LDA predicts that the neutral aluminum self-interstitial (Alᵢ) in trigonal Al₂In₃Sc₃N₈ in P3m1 (cell size N_atoms = 32) (remark: doubtful) has a computed widest band gap in the vicinity of the Fermi level of 0.582 eV.

HSE12s gives triclinic AgTa₂ in P1̄ a DOS near EF (about ±0.4 eV) of 0.671 states/eV per atom.

In the lab, Ti6O (P-31m) shows a volume of 15.43 Å³/atom (diffraction). SevenNet-l3i5 (machine-learned potential) gives orthorhombic Ti₆O in Cmmm an average volume per atom of 15.4 A^3/atom.

r2SCAN predicts that a potassium-for-calcium substitution (KCa) in cubic FeCaSrBaO₆ in F4̄3m (substitution level 1/4) has a DOS spin polarization near EF of -49.99 % and a maximum site-projected spin moment of 2.467 μB.

r2SCAN+D3(BJ) predicts that a neutral phosphorus-on-gallium antisite (PGa) (site 1 of 4) in monoclinic AlGaP₂ in C2 (32-site supercell, all Δμ = 0 relative to the elemental phases) has a formation energy E_f of 3.06 eV.

PBEsol gives a mercury-for-indium substitution (HgIn) (6-fold site) in brownmillerite In₂Sr₂O₅ (substitution level 1/8) (remark: doubtful: the moment doesn't fit the electron count, so bands are partly filled on this k-mesh) a net spin magnetization integrated over the cell of 0.667 μB and a maximum site-projected spin moment of 0.150 μB.

LAK predicts that an iodine-for-tellurium substitution (ITe) (site 1 of 4) in monoclinic Ge₄STe₃ in Cm (substitution level 1/12) (remark: doubtful: it includes the strain energy of another functional's geometry) has an energy of substitution of 0.96 eV.

N12 gives the (100) face of tetragonal CuRu₄Nb₃ in I4/mmm (11.0 Å thin film) a DOS near EF (about ±0.2 eV) of 0.648 states/eV per atom.